DFT results

Calculations on wolframite indium tantalate with optB86b-vdW yield a V/N of 12 Å³/atom. In experiments on it, the volume is 11.98 Å³/atom (diffraction).